{"formula": "W", "sg": "Im-3m", "xc": "RPBE", "volume [Å³/atom]": 16.4, "experiment": "volume = 15.85 Å³/atom (diffraction)"}